Simulation summary

Sc2Zr2FeRuCo2 (space group I4mm) by PET-OMat-S (machine-learned potential) (remark: without LO-TO splitting) -> highest optical phonon frequency at Γ 299 cm⁻¹
Zn4SeS3Br4 (space group P1) by DFT-r2SCAN -> static dielectric constant ε_0 7.4
Mg3BN3 (space group P63/mmc) by DFT-PBEsol (remark: doubtful) -> orientationally averaged electronic relative permittivity ε_r,∞ 4.191, direction-averaged n(0) 2.047
K6Cd3O (space group C2/m) by DFT-r2SCAN -> average volume per atom 38.7 Å3/atom
beta-yttrium disilicate by DFT-r2SCAN -> calculated band-gap energy 5.45 eV
chalcopyrite copper gallium telluride (space group I-42d), +1.5% axial strain in the [001] direction by DFT-PBEsol -> lowest zone-centre optic mode frequency (negative when imaginary) 56.43 cm⁻¹
Mg3Zn3S2Te4 (space group P1) by rMGGAC -> m_e* 0.25 m_0
ZnTe (space group F-43m), at 4 GPa by DFT-r2SCAN (remark: doubtful) -> mean κ_lat (T = 300 K) 23.38 W/m·K, average lattice thermal conductivity of the isotopically pure crystal at 300 K 24.96 W/m·K [measured: ZnTe (F-43m) at ambient pressure: thermal conductivity = 18 W/(m K) (300 K)]
AlGaO3 (space group Cmc2_1) by rVV10 -> ω_max(Γ) of the simulation cell 753.5 cm⁻¹
K2CrOCl5 (space group Cm) by PBEsol+SOC -> largest on-site spin moment 1.072 μ_B, largest single-atom μ_orb (magnitude) 0.014 μ_B
ZnSbTe (space group Pmn2_1) by PET-OMat-S (machine-learned potential) -> G_VRH 12.67 GPa, VRH-averaged elastic modulus E 34.49 GPa, ν_VRH 0.361, isotropic aggregate V_P 3.026 km/s, v_t (polycrystal) 1.411 km/s, θ_D from the mean sound velocity 157.0 K
Li2CrOCl5 (space group Cm) by DFT-HSE06 -> cell length a 6.661 Å, unit-cell parameter b 10.97 Å, length of lattice vector c 6.278 Å, mass density 2.095 g/cm3, average distance from each atom to its closest neighbor 2.104 Å, conventional unit cell angle β 116.5 degrees
CoPt4Ni (space group P4/mmm), +2.25% axial strain in the [100] direction by EAM (force field) -> lowest zone-centre optic mode frequency (negative when imaginary) 58.31 cm⁻¹
Ga2S2Te (space group I41md) by AM05 -> E_form -0.58 eV atom⁻¹
CaCu4In (space group F-43m), +1.5% uniaxial strain along [001] by DFT-HSE06 -> calculated band-gap energy 0.00 eV
rock-salt indium nitride, +1.5% axial strain in the [110] direction by DFT-PBEsol -> average volume per atom 12.6 Å3/atom [measured: unstrained InN (P63mc): volume = 15.39 Å³/atom (diffraction)]
InGa4P3As2 (space group R3m) by DFT-PBEsol -> E_form -0.32 eV atom⁻¹
KLi2As (space group R3m) by PET-OMat-S (machine-learned potential) -> lowest zone-centre optic mode frequency (negative when imaginary) 54.86 cm⁻¹
V3Cr2W7 (space group Immm), (100)-plane biaxial strain: +1.2% by PET-OMAD-S (machine-learned potential) (remark: without LO-TO splitting) -> highest optical phonon frequency at Γ 294 cm⁻¹
Sr5CaAs4P2 (space group Amm2) by r2SCAN+rVV10 -> E_form -1.29 eV atom⁻¹
Ga4AlP5 (space group R3m) by rMS-RPBEl (remark: doubtful: it includes the strain energy of another functional's geometry) -> E_form -0.45 eV atom⁻¹
ZnCd2Al3Bi3Se3 (space group Cm) by DFT-r2SCAN -> mass density 5.816 g/cm3, average distance from each atom to its closest neighbor 2.563 Å, cell length a 7.592 Å, unit-cell parameter b 13.16 Å, length of lattice vector c 7.496 Å, conventional unit cell angle β 109.7 degrees
Sr2Sc2O5 (space group C2/m), at 2.5 GPa by B1WC -> calculated E_g (direct) 4.913 eV
tin disulfide (space group I4/mmm) by r2SCAN+rVV10 -> average volume per atom 20.2 Å3/atom
Zr4ZnGa (space group I422) by DFT-r2SCAN -> E_form -0.36 eV atom⁻¹
Cs4K3RbTe4 (space group P-43m) by DFT-PBEsol -> E_form -0.99 eV atom⁻¹
ScCoAgZn (space group Imm2) by r2SCAN+rVV10 -> density of states within about 0.4 eV of the Fermi energy 0.444 states/eV per atom, near-E_F spin polarization 12.61 %, largest on-site spin moment 1.612 μ_B
yttrium dialuminide (space group P6/mmm), (0001)-plane biaxial strain: +2% by MACE-MPA-0 (machine-learned potential) -> average volume per atom 21.4 Å3/atom
PdRhIn2 (space group Fm-3m) by PET-OMAD-S (machine-learned potential) (remark: without LO-TO splitting) -> highest optical phonon frequency at Γ 161 cm⁻¹
Cu4S3O (space group I-42m), at 2.5 GPa by MS1 -> average volume per atom 15.5 Å3/atom
SnPbYI7 (space group Cm) by DFT-PBEsol -> v_t (polycrystal) 1.206 km/s, θ_D from the mean sound velocity 116.3 K
SrCaAu2P2 (space group Imm2) by DFT-PBEsol -> E_form -0.93 eV atom⁻¹